Crystal, Symmetry, System, Theory, Remark, Formation energy [eV per atom], lab value
monoclinic TiSn2S5Se, "Cm, No. 8", -, LDA, doubtful: it includes the strain energy of another functional's geometry, -0.75, -
trigonal ZrTaS2Te2, "P3m1, No. 156", -, r²SCAN+D3(BJ), -, -1.08, -
tetragonal Zr3Fe2Rh, "P4/mmm, No. 123", -, SevenNet-l3i5 (machine-learned potential), -, -0.42, -
triclinic BaK2GeSSe3, "P1, No. 1", -, HSE06, -, -1.29, -
orthorhombic Ru3Co5, "Cmmm, No. 65", -, PET-OMat-S (machine-learned potential), -, 0.17, -
cubic PdAuAl2, "Fm-3m, No. 225", -, HSE06, doubtful: it includes the strain energy of another functional's geometry, -0.68, -
Pt3S2Se2Te2, P3m1, -, rev-vdW-DF2, -, -0.35, -
orthorhombic MoRuCo, "Amm2, No. 38", -, MACE-MPA-0 (machine-learned potential), -, 0.07, -
monoclinic tetrathiafulvalene (C6H4S4), -, -, mBEEF, doubtful: it includes the strain energy of another functional's geometry, 0.13, formation enthalpy = 290.8 kJ/mol (from the enthalpy of combustion)
tetragonal PtNi4, "I4/mmm, No. 139", -, SevenNet-l3i5 (machine-learned potential), -, 0.00, -
monoclinic SbBN2, "P2_1/m, No. 11", -, rev-vdW-DF2, -, 0.37, -
trigonal Sn6Pb2O, "P-3m1, No. 164", -, PBEsol, -, -0.16, -
orthorhombic Mg3Pt3Ga2, "Immm, No. 71", -, LAK, doubtful: it includes the strain energy of another functional's geometry, -0.70, -
wurtzite ZnS, "P6_3mc, No. 186", started as wurtzite, PBEsol, -, -0.81, ZnS (F-43m): formation enthalpy = -206.1 kJ/mol
Ga5PAs2Sb2, I-4m2, -, PBEsol, -, -0.21, -
hexagonal Pd2Co3In3, "P-62m, No. 189", -, r²SCAN, -, -0.01, -
trigonal V2Pt2Se5Te3, "P3m1, No. 156", -, optB88-vdW, doubtful: it includes the strain energy of another functional's geometry, -0.38, -
cubic Sc2Pd6B, "Fm-3m, No. 225", -, r²SCAN, -, -0.82, -
monoclinic Zr3Ni2Si3Ge, "Cm, No. 8", -, r²SCAN+rVV10, -, -0.86, -
monoclinic Fe4PtNi5, "C2/m, No. 12", -, SevenNet-0 (machine-learned potential), -, -0.05, -
InGaWO6, P-31c, -, vdW-DF-cx, doubtful: it includes the strain energy of another functional's geometry, -2.09, -
orthorhombic FeGe2SeTe2, "Immm, No. 71", -, PET-OMat-S (machine-learned potential), not the ground state, 0.05, -
monoclinic Hg3HfSe2Br6, "P2_1/c, No. 14", -, PET-MAD-S 1.6 (machine-learned potential), -, -1.03, -
tetragonal La4Sn2O, "I4/mmm, No. 139", -, PBEsol, -, -1.36, -